Simulation summary

According to DFT (r2SCAN), LaCuGaAl (space group R3m, No. 160) has a first-neighbor distance r(Cu–Al) of 2.49 Å, a first-neighbor distance r(Cu–Ga) of 2.51 Å and a first-neighbor distance r(La–Ga) of 3.19 Å.
According to DFT (r2SCAN), SrPtH3 (space group C2/c, No. 15) has an average QTAIM charge of Sr of 1.53 e, an average QTAIM charge of Pt of -0.41 e and an average QTAIM charge of H of -0.38 e.
According to DFT (r2SCAN), Y2Co3Al14 (space group P6_3/mmc, No. 194) has a real part ε_1 of the complex permittivity for 633 nm light of 0.80 and an Im(ε) at 633 nm of 30.
According to r²SCAN+U, Tl3UCl6 (space group P2_1/c, No. 14) has an opposite-spin valence band edge below the VBM of 2.61 eV and a conduction band edge splitting ΔE_c between spin channels of 0.08 eV.
According to r²SCAN+rVV10, La2AuAs (space group Cmcm, No. 63) has a La 5d projected DOS at the Fermi level (states/eV per La atom) of 0.74, a La 4f projected DOS at the Fermi level (states/eV per La atom) of 0.074, an Au 5d projected DOS at the Fermi level (states/eV per Au atom) of 0.041, an As 4s projected DOS at the Fermi level (states/eV per As atom) of 0.008 and an As 4p projected DOS at the Fermi level (states/eV per As atom) of 0.10.
According to r²SCAN+U, TlHgPuCl6 (space group P-31c, No. 163) has an electric field gradient V_zz at Tl of -1.27 ×10²¹ V/m², an asymmetry parameter η of the Tl EFG tensor of 0.51, an electric field gradient V_zz at Cl of 7.10 ×10²¹ V/m², an asymmetry parameter η of the Cl EFG tensor of 0.82, a magnitude of e²qQ/h at the Cl site of 14.0 MHz and a position of the highest-frequency peak in the chlorine NQR spectrum of 7.77 MHz.
At the DFT (r2SCAN) level, ZrMoC2 (space group R-3m, No. 166) shows an average interband ε₂ between 800 and 2500 nm of 35.
At the DFT (r2SCAN) level, ZrFe6Ge6 (space group P6/mmm, No. 191) shows a mean atomic volume of 13.9 Å³/atom. As measured, ZrFe6Ge6 (P6/mmm) has a volume of 13.59 Å³/atom (diffraction).
At the DFT (r2SCAN) level, ordered Mg0.8Zn0.2Pt3 (space group P4/mmm, No. 123) shows a Pt 5d projected DOS at the Fermi level (states/eV per Pt atom) of 0.92 and a Zn 3d projected DOS at the Fermi level (states/eV per Zn atom) of 0.023.
According to DFT (r2SCAN), YCo2Si4 (space group Pnma, No. 62) has a mean atomic volume of 13.9 Å³/atom.
According to r²SCAN+SOC, Na5SbS4Br2 (space group Amm2, No. 38) has a spin-splitting energy ΔE (VB) of 0.00 meV and a CB spin splitting of 0.00 meV.
According to DFT (r2SCAN), Ag2Au6Si (space group P-62m, No. 189) has a C_abs/V of a small sphere in water (400–700 nm) of 23 μm²/μm³ and a C_abs/V of a small sphere in water (700–1350 nm) of 2.8 μm²/μm³.
At the DFT (r2SCAN) level, Ti3VSe6 (space group R-3) shows a mean atomic volume of 20.6 Å³/atom.
According to DFT (r2SCAN), Ca2AgSn8 (space group P4/mmm, No. 123) has a real part ε_1 of the complex permittivity for 633 nm light of -26 and an Im(ε) at 633 nm of 18.
At the DFT (r2SCAN) level, MoFeSi (space group F-43m, No. 216) shows a CIE 1976 lightness of 82, an a* value of 4, a b* of 6 and a chroma C* of 7.
According to r²SCAN+rVV10 shifted to the HSE06 gap, C4H10CuN2O4 (space group C2/m, No. 12) has a b-axis refractive index at 589 nm of 1.57, a n (λ = 589 nm, E nearly ⊥ ab) of 1.63 and a refractive index at 589 nm for light polarized at 7° to a of 1.71.